DFT results

* Ca₃BN₃ [P4/mmm]: HSE06 calculated energy band gap 1.42 eV
* Ca2ZnGe2O7 [P-421m]: HSE06 with spin-orbit coupling calculated energy band gap 4.91 eV
* Al₂CTe [I4̄2d]: HSE06+D3 calculated energy band gap 1.32 eV
* Hf-Ga compound Hf₃Ga₂ [P4/mbm]: r2SCAN calculated energy band gap 0.00 eV
* KLiHgTe2 [I-4m2]: DD-r2SCANH with spin-orbit coupling calculated energy band gap 1.46 eV
* calcium pyroniobate [P3̄1m]: G0W0 with spin-orbit coupling calculated energy band gap 7.35 eV [lab value: Ca2Nb2O7 (phase not stated): band gap = 4.3 eV (powder)]
* hafnium tin carbide (Hf₅Sn₃C) [P6₃/mcm]: r2SCAN calculated energy band gap 0.00 eV
* barium cobalt oxide (Ba₂CoO₄) [Pnma]: r2SCAN calculated energy band gap 1.42 eV
* zirconium phosphate sulfate [Pc]: DD-RSH-CAM with spin-orbit coupling calculated energy band gap 8.91 eV
* CdAg₂SiSeS₃ [Pmn2₁]: HSE06+D3 calculated energy band gap 1.99 eV
* potassium plumbite [P1̄]: HSE06 calculated energy band gap 2.73 eV
* NiMgGe₂O₆ [C2/c]: HSE06 calculated energy band gap 3.81 eV
* beryllium tungsten oxide (Be₄WO₇) [F4̄3m]: HSE06 calculated energy band gap 4.06 eV
* Lu2Te3 [Fddd]: r2SCAN calculated energy band gap 0.93 eV
* ZnCu₂SiSeS₃ [Pc]: DD-r2SCANH with spin-orbit coupling calculated energy band gap 2.90 eV
* Y3InO6 [R-3]: r2SCAN calculated energy band gap 4.23 eV [lab value: Y1.5In0.5O3 (alloy, Ia-3): band gap = 4.7 eV (film, UV-vis transmission)]